DFT results

With DFT-HSE06, we obtain for LiCuPO4 (space group P21/c) an E_f of -1.96 eV per atom. With DFT-r2SCAN, we obtain for BaV3Rh5 (space group Cmcm) a crystal density of 8.31 g/cm^3, an energy relative to competing phases of 79 meV/atom, a cohesive energy E_c of 5.13 eV per atom and a Fermi-level density of states of 0.72 per eV per atom. Calculations on Ba3La2Sb4 (space group Pnma) with DFT-r2SCAN yield an E_f of -1.38 eV per atom. With DFT-HSE06, we obtain for CuFeS2 (space group I-42d) a computed VBM–CBM gap of 1.58 eV. When it is measured, the band gap is 0.53 eV.